| crystal | space group | case | method | remark | result | experiment |
|---|---|---|---|---|---|---|
| B2 SrTe | - | at a pressure of 3 GPa | M06-SX | - | theoretical minimum vertical band gap 0.953 eV; mh* (harmonic average over directions) 0.252 m_e; median of the optical transition energies 5.646 eV | SrTe (Fm-3m) at ambient pressure: smallest direct gap = 3.6 eV (optical spectroscopy) |
| orthorhombic CdAg7 | No. 69 | - | DFT (PBEsol) | - | E_f 0.0 eV/atom | - |
| orthorhombic PbO2 | No. 62 | (010) in-plane biaxial strain of +0.75% | DFT (r2SCAN) | doubtful: the average over energy may be far from the value at the Fermi level itself, and can even change the other way | near-Fermi-level density of states (DOS, window half-width ≈ 0.4 eV) 0.565 states/eV per atom | - |
| hexagonal Sn2Cr | No. 180 | (0001) in-plane biaxial strain of -1.5% | DFT (PBEsol) | - | unit-cell parameter a 5.157 Å; c 7.477 Å; mass density 8.372 g/cm^3; nearest-neighbor distance averaged over all atoms 2.894 Å; shortest center-to-vertex distance in the Sn coordination polyhedron 2.894 Å; d_max from Sn to its first coordination shell 3.050 Å | - |
| Ti5Ir6Al | Immm | - | DFT (r2SCAN) | - | mass density 13.43 g/cm^3; nearest-neighbor distance averaged over all atoms 2.637 Å; unit-cell parameter a 4.161 Å; unit cell dimension b 6.830 Å; c 12.35 Å; average distance from the Ir site to the atoms in its nearest-neighbour shell 2.821 Å | - |
| tetragonal AlNaSiS4 | No. 82 | - | rSCAN | - | E_f -1.2 eV/atom | - |
| triclinic AlSe2 | No. 1 | - | HSE06+D3(BJ) | - | theoretical minimum vertical band gap 2.216 eV | - |
| LiVC2O6 | R-3 | - | vdW-DF-C09 | - | near-Fermi-level density of states (DOS, window half-width ≈ 0.2 eV) 0.529 states/eV per atom; spin polarization around the Fermi energy 100 %; largest single-site spin moment (m_max) 1.836 Bohr magnetons | - |
| rhombohedral Sr4Te3 | No. 166 | - | r2SCAN+D3(BJ)-ATM | - | E_f -1.7 eV/atom | - |
| ZnS2C2Se6F6 | R-3 | at 8 GPa | r2SCAN+D3(BJ) | - | near-Fermi-level density of states (DOS, window half-width ≈ 0.4 eV) 0.096 states/eV per atom | - |
| Ruddlesden-Popper Zr3Ba4S10 | No. 139 | +3% strain along the [110] axis, no transverse cell relaxation | hybrid DFT (HSE06) | - | theoretical minimum vertical band gap 1.579 eV; energy relative to the unstrained structure 8.048 meV atom⁻¹; σ_uniaxial (tensile > 0) 3.173 GPa | - |
| rhombohedral RuBaF6 | No. 166 | - | vdW-DF | - | largest single-site spin moment (m_max) 1.463 Bohr magnetons | - |
| monoclinic SnTaHfSe6 | No. 8 | at a pressure of 4.5 GPa | HSE06+D3(BJ) | - | theoretical bandgap energy 0.0 eV | - |
| cubic InF | No. 225 | - | PET-MAD-S 1.6 (machine-learned potential) | - | volume per atom 21 Å^3/atom | - |
| tetragonal GeCO4 | No. 82 | - | hybrid DFT (HSE06) | doubtful: two programs disagree under PBEsol | refractive index at 193 nm 1.815; extinction coefficient k at 193 nm 0.000 | - |
| trigonal CaPAsO6 | No. 149 | - | SevenNet-0 (machine-learned potential) | - | second-order elastic constant C44 49.90 GPa; polycrystalline Poisson's ratio ν (Hill average) 0.270; aggregate compressional wave velocity VP 7.356 km/s; transverse sound velocity vt of the polycrystalline aggregate 4.132 km/s; elastic Debye temperature θD 613.5 K | - |
| rhombohedral NbSb6O12 | No. 148 | - | hybrid DFT (HSE06) | - | near-Fermi-level density of states (DOS, window half-width ≈ 0.4 eV) 0.278 states/eV per atom | - |
| orthorhombic NbHf3O8 | No. 65 | - | DFT (r2SCAN) | - | unit-cell parameter a 7.140 Å; unit cell dimension b 10.06 Å; c 3.563 Å; mass density 9.813 g/cm^3; nearest-neighbor distance averaged over all atoms 2.174 Å; shortest center-to-vertex distance in the Nb coordination polyhedron 2.166 Å | - |
| rhombohedral InB4NP4 | No. 160 | - | hybrid DFT (HSE06) | - | near-Fermi-level density of states (DOS, window half-width ≈ 0.2 eV) 0.113 states/eV per atom | - |
| orthorhombic Pb3SeTe2 | No. 65 | at a pressure of 6 GPa | hybrid DFT (HSE06) | - | theoretical bandgap energy 0.0 eV | - |
| tetragonal Eu2Cs2AsSb | No. 99 | - | hybrid DFT (HSE06) | doubtful | electron effective mass m* 1.18 m_e | - |
| Li2HgGeS3Se | Cc | - | DFT (r2SCAN) | doubtful | mh* (harmonic average over directions) 0.519 m_e | - |
| Be4CdTe5 | I-4m2 | - | DFT (PBEsol) | - | extinction coefficient k at 193 nm 2.653 | - |
| orthorhombic Zn3AuSr4 | No. 25 | (001) in-plane biaxial strain of -3% | DFT (r2SCAN) | - | unit-cell parameter a 4.437 Å; unit cell dimension b 4.442 Å; c 12.29 Å; mass density 5.097 g/cm^3; nearest-neighbor distance averaged over all atoms 2.972 Å; shortest center-to-vertex distance in the Au coordination polyhedron 2.676 Å | - |
| tetragonal Ag2Pd3 | No. 123 | - | DFT (PBEsol) | - | near-Fermi-level density of states (DOS, window half-width ≈ 0.2 eV) 0.826 states/eV per atom | - |
| BaSrAl4S4Se4 | C222 | - | DFT (r2SCAN) | - | volume per atom 27 Å^3/atom | - |
| monoclinic Rh8W3Mo | No. 8 | Imm2 configuration | hybrid DFT (HSE06) | - | near-Fermi-level density of states (DOS, window half-width ≈ 0.4 eV) 0.529 states/eV per atom | - |
| rhombohedral AgCo4 | No. 166 | in the unit cell of Co4Cu | DFT (PBEsol) | - | total magnetic moment per atom 1.2 μB/atom | - |
| triclinic Sc2Si4O11 | No. 2 | - | r2SCAN+D3(BJ) | - | d_max from O to its first coordination shell 1.816 Å | - |
| tetragonal Pd3W | No. 123 | - | DFT (r2SCAN) | - | mass density 13.85 g/cm^3; nearest-neighbor distance averaged over all atoms 2.740 Å; unit-cell parameter a 2.764 Å; c 7.898 Å; average nearest-neighbor distance at the 12-coordinate Pd site 2.784 Å | - |
| rhombohedral WSc6O12 | No. 148 | (0001) in-plane biaxial strain of -1.2% | PET-OMAD-S+D3(BJ) (machine-learned potential) | - | energy relative to the unstrained structure 3.410 meV atom⁻¹; average in-plane stress (σxx + σyy)/2 (tensile > 0) -4.247 GPa | - |
| tetragonal Ni6TaSi | No. 123 | - | MS0 | doubtful: it includes the strain energy of another functional's geometry | E_f -0.3 eV/atom | - |